Calculated properties

formula  space group  lab value  functional  remark  result
TiN (100) (Fm-3m) on top of NaF (100) (Fm-3m)  -  -  r2SCAN+rVV10  this method failed a lab check: work of separation  work of separation 0.363 J/m²
YbHg (110) (Pm-3m) contact to MgWO4 (110) (P2/c)  -  -  r2SCAN+rVV10 with HSE06 band edges  this method failed a lab check: a barrier's change between two metals on one substrate  electron barrier 0.341 eV; hole barrier 4.47 eV
NiAgBi2  P-3m1, No. 164  -  r²SCAN  -  volume 22.6 Å³ per atom
Ti5Si3 (10-10) (P63/mcm) on top of Ra (110) (Im-3m)  -  -  r2SCAN+rVV10  -  work of separation 1.73 J/m²; shortest distance across 3.38 Å; contact potential 1.28 eV
TaS2 (0001) (P63/mmc) contact to KNdS2 (10-14) (R-3m)  -  -  r2SCAN+rVV10 with HSE06 band edges  this method failed a lab check: a barrier's change between two metals on one substrate; 4f levels left out  electron barrier 2.72 eV; hole barrier 0.352 eV
PdSi contact on CdSe (0001)  -  -  r²SCAN  -  interface energy 0.720 J/m²
MnGa (001) (P4/mmm) on top of NiGe (001) (Pnma)  -  -  r2SCAN+rVV10  -  work of separation 3.38 J/m²; shortest distance across 2.40 Å
BaZr0.5Ti0.5O3/Ba0.5Ca0.5Hf0.5Ti0.5O3 interface grown on Ba0.5Ca0.5Hf0.5Ti0.5O3(001)  -  -  a dielectric-dependent hybrid + SOC  this method failed a lab check: barrier for electrons  electron barrier from the first layer into the second 0.293 eV
CrB-type vanadium monoboride  -  volume 9.43 Å³/atom (diffraction)  r2SCAN+rVV10  -  volume 8.9 Å³ per atom
LiCl (100) (Fm-3m) covered by InNbO4 (110) (P2/c), lattice match 2  -  -  r2SCAN+rVV10 with HSE06 band edges  -  valence offset (film less substrate) -0.893 eV; conduction offset (film less substrate) -3.92 eV
Imm2 Cu2GeTe3(010) on P42/mnm TiO2(110)  -  -  r2SCAN+rVV10  this method failed a lab check: work of separation  work of separation 0.277 J/m²
RbCl (110) (Fm-3m) on top of CuInS2 (110) (I-42d)  -  -  r2SCAN+rVV10  -  work of separation 0.438 J/m²; shortest distance across 2.57 Å; interface dipole -2.01 eV
SrTiO3 (110) (Pm-3m) on top of Ge (110) (Fd-3m), lattice match 2  -  -  r2SCAN+rVV10  -  work of separation 1.29 J/m²; shortest distance across 1.90 Å; interface dipole -1.16 eV
ZnS0.6875Te0.3125/Hg0.0625Zn0.9375Se0.9375Te0.0625 interface grown on ZnSe(110)  -  -  HSE06 + SOC  -  electron barrier from the first layer into the second -0.139 eV; hole barrier from the first layer into the second 0.144 eV; calculated first layer's gap 1.96 eV; calculated second layer's gap 1.97 eV
Ta3Sb on a-ZrO2  -  -  r2SCAN with HSE06 band edges  a learned potential made the glass; doubtful  hole barrier 3.76 eV
WS2 (0001) (P63/mmc) on top of YCuO2 (11-20) (P63/mmc)  -  -  r2SCAN+rVV10  -  work of separation 0.462 J/m²; shortest distance across 2.93 Å; interface dipole 0.352 eV
Nb (110) (Im-3m) contact to KDyS2 (10-14) (R-3m)  -  -  r2SCAN+rVV10 with HSE06 band edges  this method failed a lab check: a barrier's change between two metals on one substrate; 4f levels left out  electron barrier 0.517 eV; hole barrier 2.64 eV
Fm-3m YP(100) on R-3m SrCN2(01-12)  -  -  r2SCAN+rVV10 with HSE06 band edges  this method failed a lab check: a barrier's change between two metals on one substrate  electron barrier 1.94 eV; hole barrier 2.47 eV
K2HgO2 (101) (I4/mmm) covered by La2SiO5 (100) (P21/c), lattice match 3  -  -  r2SCAN+rVV10 with HSE06 band edges  -  valence offset (film less substrate) -0.178 eV; conduction offset (film less substrate) 2.78 eV
monolayer CH stacked on monolayer arsenene  -  -  r2SCAN+rVV10 with HSE06 band edges  -  electron barrier from the lower sheet into the upper 2.47 eV
Tb on ZnS(110)  -  -  r²SCAN  -  interface energy -5.02 J/m²
LaY2Au3  Cmmm, No. 65  -  r²SCAN  -  net magnetic moment 0.00 μB per atom
R3m NiS(02-21) on R-3c InBO3(10-11)  -  -  r2SCAN+rVV10  this method failed a lab check: work of separation  work of separation 0.748 J/m²
Sb2Te (0001) (P-3m1) on top of KLaO2 (10-14) (R-3m), lattice match 2  -  -  r2SCAN+rVV10  -  shortest distance across 3.09 Å; interface dipole 0.803 eV
Al (111) (Fm-3m) on top of ThSiO4 (100) (I41/amd)  -  -  r2SCAN+rVV10  this method failed a lab check: work of separation  work of separation 1.05 J/m²
GaP (110) (F-43m) on top of Ge (110) (Fd-3m), lattice match 3  -  -  r2SCAN+rVV10  -  work of separation 1.68 J/m²; shortest distance across 2.39 Å; interface dipole 0.194 eV
wurtzite-structured ZnO (10−10) covered by Ir (001)  -  Ir on ZnO: Schottky barrier for electrons 0.64 eV ((000-1) face, low defect density, remote oxygen plasma cleaned, ideality factor 1.36, I-V)  r2SCAN+rVV10 with HSE06 band edges  -  electron barrier 0.483 eV
SnSe2 (0001) (P-3m1) on top of SiS2 (110) (Ibam)  -  -  r2SCAN+rVV10  -  work of separation 0.147 J/m²; shortest distance across 3.33 Å; interface dipole 0.0391 eV
NdSe (100) (Fm-3m) contact to RbLuSe2 (0001) (R-3m)  -  -  r2SCAN+rVV10 with HSE06 band edges  this method failed a lab check: a barrier's change between two metals on one substrate; 4f levels left out  electron barrier 2.59 eV; hole barrier 0.0636 eV
TiSi2 contact on SiGe (001)  -  -  r²SCAN  -  interface energy 1.57 J/m²
ScPt (110) (Pm-3m) on top of AlN (10-10) (P63mc)  -  -  r2SCAN+rVV10  -  shortest distance across 2.17 Å; interface dipole -0.359 eV
monolayer YOI stacked on monolayer MoSeTe  -  -  r2SCAN+rVV10 with HSE06 band edges  -  electron barrier from the lower sheet into the upper 0.951 eV